crystal  space group  case  functional  result  observed
beta-InSe  P6_3/mmc, #194  -  HSE06  calculated electronic band gap 1.21 eV  band gap = 1.28 eV
hexagonal ZnCdSi  P-6m2, #187  -  PET-MAD-S 1.6 (machine-learned potential)  elastic stiffness coefficient c44 4.88 GPa  -
NbTa2Ge2Si4  C2  -  PBE  volume per atom 15.3 Å³ per atom  -
monoclinic Pt3ZrSi4  Pm, #6  -1.5% biaxial strain in the (001) plane  SevenNet-l3i5 (machine-learned potential)  volume per atom 16.2 Å³ per atom  -
hexagonal CdLi2Si  P-6m2, #187  -  PBEsol  volume per atom 17.7 Å³ per atom  -
cubic InZnGe  F-43m, #216  on the lattice of LiInGe  r²SCAN  calculated electronic band gap 0.00 eV  -
cubic Ru  Fm-3m, #225  -  PBE  bulk modulus K 311 GPa  Ru (hcp, P63/mmc): bulk modulus = 320.8 GPa
tetragonal ordered HgS0.5Se0.5  P-4m2, #115  -  LDA  lowest optical phonon frequency at Γ (imaginary shown as negative) 19.81 cm-1  -